First-principles data

Li2Si3O7 in Pbcm
functional: r2SCAN+rVV10
theoretical band gap: 5.93 eV

monoclinic Au6In2Ge in #12, in the Au6In2Ag lattice
functional: HSE06 hybrid DFT
theoretical band gap: 0.00 eV

trigonal ZrPt4S7Se3 in #156, ε_biax = +1.6% in the (0001) plane, all other strains zero
functional: DFT-LDA
remark: doubtful: the smearing may have much effect on the result
theoretical band gap: 0.16 eV

monoclinic Ce2Ru2Al2C in #12, under uniaxial strain of -1.5% in the [100] direction, other dimensions fixed
functional: HSEsol
theoretical band gap: 0.00 eV

tetragonal Ga2PAs in #123
functional: HSE06 hybrid DFT
theoretical band gap: 0.00 eV
lab value: Ga2PAs (alloy, F-43m): band gap 2.0 eV (300 K)

trigonal InScPt2Ga2 in #164
functional: DFT-LDA
theoretical band gap: 0.00 eV

tetragonal Cs2PdHgBr6 in #139, -3% [100] uniaxial strain
functional: DD-PBE0
theoretical band gap: 2.47 eV

triclinic C13H12N2O2 in #2
functional: RS-DDH
theoretical band gap: 5.32 eV

tetragonal Sr4Sn3O10 in #139, ε_biax = +2.4% in the (100) plane, all other strains zero
functional: r2SCAN meta-GGA
theoretical band gap: 2.10 eV

orthorhombic CdSnO2 in #31
functional: HSE06@PBE
theoretical band gap: 1.39 eV

cubic Cu7Sb in #225
functional: HSE06 hybrid DFT
theoretical band gap: 0.00 eV

rhombohedral MgZnSSe in #160, ε_biax = +2% in the (10-10) plane, all other strains zero
functional: DFT (PBEsol)
theoretical band gap: 1.65 eV

Mg4Zn3CdTe8 in C2
functional: HSEsol
theoretical band gap: 2.47 eV

trigonal V4SeTe7 in #156
functional: r2SCAN+rVV10
theoretical band gap: 0.00 eV

trigonal Hf2NbSe2Te4 in #156
functional: revTPSS
theoretical band gap: 0.00 eV

SrNiSi2 in Cmcm
functional: r2SCAN meta-GGA
theoretical band gap: 0.00 eV